DFT results

TlGaTe2 [R-3m] by DFT (PBEsol) -> lowest optical phonon at the zone centre (negative if imaginary) 53.22 cm⁻¹
alpha-cristobalite germanium oxide by DFT-LDA -> volume 14 Å³ per atom; vs expt.: GeO2 (P42/mnm): volume 9.23 Å³/atom (diffraction)
Cd2AsVO6 [Cmc21] by PBE+U -> magnetic moment 0.0 μB per atom
InAlB2N4 [Pm] by PET-OMat-S (machine-learned potential) -> lowest optical phonon at the zone centre (negative if imaginary) 93.84 cm⁻¹
Zn5S2Se2Te [R3m], -0.8% biaxial strain in the (0001) plane by DFT (PBEsol) -> lattice constant a 3.937 Å, lattice constant c 49.01 Å, density 5.123 g/cm³, mean distance to the nearest neighbour 2.389 Å, shortest distance from Se to its first shell of neighbours 2.414 Å, longest distance from Se to its first shell of neighbours 2.441 Å
ScB5N6 [R32, #155], at 0.5 GPa by PBE+D3(BJ) -> volume 9 Å³ per atom
K10N3I [P-6m2, #187], +3.6% uniaxial strain along [0001] by revPBE -> energy relative to the unstrained cell 2.983 meV/atom, uniaxial stress, positive in tension 0.688 GPa
Zn5Sn [R32], at 15 GPa by DFT (PBE) -> density of states within about 0.2 eV of the Fermi level 0.299 states/eV per atom